ClCs, (110)-cut slab, around 14 angstroms thick, outermost chlorine swapped out for fluorine by PBE0+D3(BJ)-ATM -> calculated band gap Eg 5.24 eV
(11-20)-oriented AlIn2Sb3 surface (P3m1), 4.5 Å thick film by GGA-PBE -> calculated band gap Eg 1.25 eV
(11-20)-oriented hexagonal MoP surface, 4.9 Å thick film by optB86b-vdW -> calculated band gap Eg 0.00 eV [experimental value: bulk MoP (P-6m2): band gap 0 eV (a metal, no gap)]
(001)-oriented Mg4O7Zn3 surface (C2/m), 13.4 Å thick film by GGA-PBE -> calculated band gap Eg 1.66 eV
beta-quartz-type BeF2 by GGA-PBEsol -> calculated band gap Eg 8.13 eV
(001)-oriented LuNaO2 surface (I4_1/amd), 5.0 Å thick film by HSE06 -> calculated band gap Eg 4.09 eV
AsGa6PSb4 (Cm) by PBEsol0 -> calculated band gap Eg 1.33 eV
CaMgH4 (P21/m), (100) surface, 17.3 Å film by HSE06+D3(BJ) -> calculated band gap Eg 3.58 eV
(11-20)-oriented Ge5Si surface (P3m1), 4.0 Å thick hydrogen-passivated film by RPBE -> calculated band gap Eg 1.95 eV
face-centered cubic Sr by r²SCAN+D3(BJ) -> calculated band gap Eg 0.00 eV [experimental value: band gap 0 eV (a metal, no gap)]
hexagonal Na3Bi (P63/mmc), (10-10) surface, 4.7 Å film by LAK -> calculated band gap Eg 0.22 eV [experimental value: Na3Bi (6-layer polytype, P63/mmc): band gap 0.07 eV (film, 4 layers, 4.5 K, scanning tunnelling spectroscopy)]
PbSO3 (Pnma) by B3LYP -> calculated band gap Eg 5.52 eV
(010)-oriented Al2Se3 surface (Cc), 10.0 Å thick film by r²SCAN -> calculated band gap Eg 2.28 eV [experimental value: bulk Al2Se3 (Cc): band gap 3.1 eV]
In4TeSeS2 (Cm) by LDA -> calculated band gap Eg 0.27 eV
(001)-oriented MnP-type NiSi surface, 5.6 Å thick film by GGA-PBE -> calculated band gap Eg 0.00 eV [experimental value: bulk NiSi (Pnma): band gap 0 eV (a metal, no gap)]
CaMg2Sb2 (P-3m1), (0001) surface, 14.9 Å film by HSE06@PBE -> calculated band gap Eg 1.87 eV
Pb3SSeTe (P3m1) by HSE06@PBE -> calculated band gap Eg 0.89 eV
Ag2Li2OS (Immm) by GGA-PBE -> calculated band gap Eg 1.14 eV
(11-20)-oriented Ca2HN surface (P-3m1), 3.5 Å thick film by GGA-PBE -> calculated band gap Eg 0.27 eV
diamond (C) by r²SCAN -> calculated band gap Eg 4.36 eV [experimental value: band gap 5.5 eV (diamond, 300 K)]
(010)-oriented AsGaInP surface (Pm), 18.3 Å thick film by GGA-PBE -> calculated band gap Eg 1.03 eV
stishovite (SiO2) (P42/mnm), (110) surface, 5.9 Å film by LDA -> calculated band gap Eg 4.23 eV [experimental value: bulk SiO2 (P42/mnm): optical gap 8.75 eV (single crystal, 290 K, optical absorption threshold)]
(110)-oriented zinc-blende AsGa surface (F-43m), 10.0 Å thick film by PBEsol+D3(BJ) -> calculated band gap Eg 0.67 eV [experimental value: bulk AsGa (sphalerite, F-43m): band gap 1.43 eV (at Γ)]
PtSe4Sn (P2/m), 2D sheet, number of layers: 4 by rVV10 -> calculated band gap Eg 0.28 eV
PdNb2S6 (C2/m) by rev-vdW-DF2 -> calculated band gap Eg 0.00 eV
S3SeW2 (Pm), 2D sheet, number of layers: 2 by HSE06@PBE -> calculated band gap Eg 1.71 eV
S3Sb2 (R-3m) by PBE+D3 -> calculated band gap Eg 0.26 eV [experimental value: S3Sb2 (stibnite, orthorhombic, Pnma): band gap 1.71 eV (powder, UV-vis reflectance)]
(11-20)-oriented GeSi5 surface (P3m1), 5.8 Å thick hydrogen-passivated film by HSE06@PBE -> calculated band gap Eg 2.15 eV
Cu3Ni, (111) film, about 8 Å thick, with Ag for the outermost Cu by GGA-PBEsol -> calculated band gap Eg 0.00 eV
Al3Ga2InN6 (P1) by HSE03 -> calculated band gap Eg 3.03 eV
In2NP (P3m1) by HSE03 -> calculated band gap Eg 0.00 eV
MoOS (P4/nmm), 2D sheet, number of layers: 2 by LDA -> calculated band gap Eg 0.00 eV